Calculations on SrCu$_2$Sn$_2$ (P-1) with WC yield a calculated band gap of 0.00 eV.
Calculations on Ba$_2$SrEuPd$_4$Zn$_4$ (C2/m) with PBEsol yield a calculated band gap of 0.00 eV.
With HSE06@PBE, we obtain for anatase-type ZrO$_2$ (I4$_1$/amd) a calculated band gap of 5.87 eV. In the lab, ZrO2 (P21/c) shows a band gap of 5.5 eV.
Calculations on Y$_2$C (Fd-3m) with MS0 yield a calculated band gap of 0.00 eV. In the lab, Y2C (R-3m) shows a band gap of 0 eV (metallic, no gap).
Calculations on a Sc$_4$PdAg$_3$(110) slab (P4/mmm) (9.4 Å film) with HSE03 yield a calculated band gap of 0.00 eV.
With r²SCAN, we obtain for a Zr$_2$Pd$_4$ZnAl(10-10) slab (P-3m1) (7.4 Å film) a calculated band gap of 0.00 eV.
Calculations on an AgIn$_4$(001) slab (I4/m) (4.9 Å film) with HSE06 yield a calculated band gap of 0.00 eV.
With B3PW91, we obtain for In$_3$AlSbAs$_3$ (Amm2) a calculated band gap of 0.88 eV.
With PBEsol, we obtain for the (110) surface of Cs2TcBr6 (Fm-3m) (7.4 Å film) a calculated band gap of 0.00 eV.
Calculations on a Zr$_4$CuGa(101) slab (P4/mcc) (8.1 Å film) with optB88-vdW yield a calculated band gap of 0.00 eV.
Calculations on a LiLuTe$_2$(11-20) slab (R-3m) (6.3 Å film) with HSE06 yield a calculated band gap of 1.50 eV.
Calculations on Zr4Ga2BC (P2/m) with LDA yield a calculated band gap of 0.00 eV.
With HSE06, we obtain for a CaPdNiP$_2$(100) slab (I-4m2) (8.0 Å film) a calculated band gap of 0.00 eV.
With r2SCAN+D4, we obtain for an isolated sheet of BiSbTe$_3$ (R3m) (2 layers) a calculated band gap of 0.72 eV.
Calculations on a (110) slab of EuIn$_4$ (about 9 Å thick) with HSE06 yield a calculated band gap of 0.00 eV.
With PBEsol, we obtain for a (100) slab of Hf$_2$Co$_2$In (about 7 Å thick (on the ordered crystal's own axes), with Mn for the outermost Co) a calculated band gap of 0.00 eV.
Calculations on a (010) film of NbMo4 (about 9 Å thick ({110} on the underlying cubic axes), with Re for the outermost Mo) with HSE06 yield a calculated band gap of 0.00 eV.
With HISS, we obtain for a Ta$_2$WMn(110) slab (Fm-3m) (8.8 Å film) a calculated band gap of 0.00 eV.
Calculations on a SnGeO$_4$(001) slab (C2/m) (14.8 Å film) with HSE06 yield a calculated band gap of 4.13 eV.
With PBEsol, we obtain for BaLa$_2$Zn$_3$ (P4/mmm) a calculated band gap of 0.00 eV.
With LDA, we obtain for La$_2$Sc (R32) a calculated band gap of 0.00 eV.
Calculations on a Ti$_2$RuNiGe$_2$(100) slab (Pmn2$_1$) (5.7 Å film) with HSE06 yield a calculated band gap of 0.00 eV.
With HSE06, we obtain for a Mo$_2$CSi(11-20) slab (P-6m2) (4.4 Å film) a calculated band gap of 0.00 eV.
Calculations on TaWC2 (P-6m2) with HSE06 yield a calculated band gap of 0.00 eV.